Mo(S2O5)(SO4) (Cc) by r²SCAN+U => largest sphere-integrated spin magnetisation 1.11 μB, mean spin-splitting energy over the uppermost 1 eV of the occupied bands 0.034 eV, average spin splitting in the lowest 1 eV of unoccupied states 0.016 eV, relative energy of the lowest-lying non-altermagnetic spin structure (lowest altermagnet taken as zero) 0.0 meV per magnetic atom
Co1 Fe1 Ir1 Rh1 (Pmmm) by DFT-r2SCAN => largest sphere-integrated spin magnetisation 3.28 μB
murashkoite (iron monophosphide) by DFT-r2SCAN => largest sphere-integrated spin magnetisation 1.17 μB, relative energy of the lowest-lying non-altermagnetic spin structure (lowest altermagnet taken as zero) -38 meV per magnetic atom [measured: ordered moment = 0.4 μB (for Fe, roughly, by neutron diffraction)]
KRuO4 (I41/a) by DFT-r2SCAN => largest sphere-integrated spin magnetisation 0.37 μB [measured: ordered moment = 0.57 μB (for Ru, estimated from a single weak magnetic reflection, at 3.5 K, by neutron diffraction, on a powder)]
MnZrF6·5H2O (C2) by r²SCAN+U+rVV10 => largest sphere-integrated spin magnetisation 4.25 μB, mean spin-splitting energy over the uppermost 1 eV of the occupied bands 0.001 eV, average spin splitting in the lowest 1 eV of unoccupied states 0.001 eV
F5 Mn6 O7 (C2) by r²SCAN+U => largest sphere-integrated spin magnetisation 3.37 μB
Fe5Si3 (Cmmm) by DFT-r2SCAN => largest sphere-integrated spin magnetisation 2.87 μB [measured: Fe5Si3 (D8_8 (Mn5Si3 type), P63/mcm): ordered moment = 1.55 μB (for Fe, 0 K, 6g site)]
Co1 Cu1 (R-3m) by DFT-r2SCAN => largest sphere-integrated spin magnetisation 1.90 μB
MnPtZn (Imm2) by DFT-r2SCAN => largest sphere-integrated spin magnetisation 3.99 μB
MoOF3 (Cm) by r²SCAN+U+rVV10 => largest sphere-integrated spin magnetisation 0.95 μB
Ag1 F4 Ra1 (I4/mcm) by DFT-r2SCAN => largest sphere-integrated spin magnetisation 0.57 μB, relative energy of the lowest-lying non-altermagnetic spin structure (lowest altermagnet taken as zero) -2.0 meV per magnetic atom
Bi1 Mg1 Sc2 (P4/mmm) by DFT-r2SCAN => largest sphere-integrated spin magnetisation 0.46 μB
LaFeBN (P4/nmm) by DFT-r2SCAN => largest sphere-integrated spin magnetisation 2.09 μB
Ag1 F6 Ni1 (P2_1/c) by r²SCAN+U => largest sphere-integrated spin magnetisation 1.05 μB, mean spin-splitting energy over the uppermost 1 eV of the occupied bands 0.009 eV, average spin splitting in the lowest 1 eV of unoccupied states 0.004 eV
Br6 K3 V1 (R-3c) by r²SCAN+U+rVV10 => largest sphere-integrated spin magnetisation 1.85 μB, mean spin-splitting energy over the uppermost 1 eV of the occupied bands 0.004 eV, average spin splitting in the lowest 1 eV of unoccupied states 0.00 eV, relative energy of the lowest-lying non-altermagnetic spin structure (lowest altermagnet taken as zero) 0.2 meV per magnetic atom
stannite copper manganese tin sulfide by DFT-r2SCAN => largest sphere-integrated spin magnetisation 4.15 μB [measured: ordered moment = 4.28 μB (for Mn, at 2 K, by neutron diffraction, on a single crystal)]
monoclinic Gd2WO6 by DFT-r2SCAN => largest sphere-integrated spin magnetisation 6.85 μB, relative energy of the lowest-lying non-altermagnetic spin structure (lowest altermagnet taken as zero) -0.3 meV per magnetic atom
K2Ni2(SO4)3 (P213) by r²SCAN+U => largest sphere-integrated spin magnetisation 1.75 μB, mean spin-splitting energy over the uppermost 1 eV of the occupied bands 0.005 eV, average spin splitting in the lowest 1 eV of unoccupied states 0.00 eV, relative energy of the lowest-lying non-altermagnetic spin structure (lowest altermagnet taken as zero) 0.0 meV per magnetic atom [measured: ordered moment = 2.44 μB (cubic langbeinite, single crystal, for Ni, 0.7 K, pulsed-field magnetization up to 60 T)]
potassium hexachlororuthenate(IV) (C2/m) by r²SCAN+rVV10 => largest sphere-integrated spin magnetisation 1.32 μB
Hf3 Sc4 Zr2 (P3m1) by DFT-r2SCAN => largest sphere-integrated spin magnetisation 0.33 μB
Ba2 H1 O9 V3 (P2_1/m) by r²SCAN+U => largest sphere-integrated spin magnetisation 1.52 μB, mean spin-splitting energy over the uppermost 1 eV of the occupied bands 0.002 eV, average spin splitting in the lowest 1 eV of unoccupied states 0.010 eV, relative energy of the lowest-lying non-altermagnetic spin structure (lowest altermagnet taken as zero) 0.0 meV per magnetic atom
Nb2Cr3Ru (P63/mmc) by DFT-r2SCAN => largest sphere-integrated spin magnetisation 1.71 μB
Ca2 Mn1 Nb2 O8 (C2/c) by r²SCAN+U => largest sphere-integrated spin magnetisation 4.22 μB
KCeFeSe3 (Cmcm) by r²SCAN+rVV10 => largest sphere-integrated spin magnetisation 3.30 μB, relative energy of the lowest-lying non-altermagnetic spin structure (lowest altermagnet taken as zero) -41 meV per magnetic atom
Mg1 Mn1 O3 (Pnma) by r²SCAN+U => largest sphere-integrated spin magnetisation 2.55 μB, mean spin-splitting energy over the uppermost 1 eV of the occupied bands 0.035 eV, average spin splitting in the lowest 1 eV of unoccupied states 0.022 eV, relative energy of the lowest-lying non-altermagnetic spin structure (lowest altermagnet taken as zero) 1.3 meV per magnetic atom [measured: Mg1 Mn1 O3 (R-3): ordered moment = 2.527 μB (for Mn, 3 K, powder neutron diffraction)]
Cu1 Fe1 (Cmme) by DFT-r2SCAN => largest sphere-integrated spin magnetisation 2.89 μB [measured: Fe0.5Cu0.5 (alloy, Fm-3m): ordered moment = 2.35 μB (for Fe, low-temperature saturation magnetization)]
Pu3Co (Cmcm) by DFT-r2SCAN => largest sphere-integrated spin magnetisation 4.96 μB, relative energy of the lowest-lying non-altermagnetic spin structure (lowest altermagnet taken as zero) -57 meV per magnetic atom
dicalcium ferrite (Pbam) by r²SCAN+U => largest sphere-integrated spin magnetisation 3.73 μB, relative energy of the lowest-lying non-altermagnetic spin structure (lowest altermagnet taken as zero) -144 meV per magnetic atom [measured: Ca2Fe2O5 (Pnma): ordered moment = 4.5 μB (for Fe, 4.2 K)]
VTe5 (Cmcm) by r²SCAN+rVV10 => largest sphere-integrated spin magnetisation 1.61 μB
Co1 Pd1 Rh1 Ta1 (Pmmm) by DFT-r2SCAN => largest sphere-integrated spin magnetisation 1.53 μB
Cr3 Cu2 S8 Ta1 (Pm) by DFT-r2SCAN => largest sphere-integrated spin magnetisation 2.66 μB
Ba6 O12 Ru2 Zn1 (C2/m) by DFT-r2SCAN => largest sphere-integrated spin magnetisation 1.44 μB